a learned potential, Reuss's bound at 300 K, on a structure that the potential relaxed and DFT didn't gives C40 VSi2 (P6422) a KR (300 K, MLIP) of 170.2 GPa. In experiments on it, the bulk modulus is 167.2 GPa (single crystal, Hill average of measured single-crystal elastic constants).

a learned potential, Reuss's bound at 300 K, on a structure that the potential relaxed and DFT didn't predicts that Sc4As3Se (Cmmm) has a KR (300 K, MLIP) of 92.4 GPa.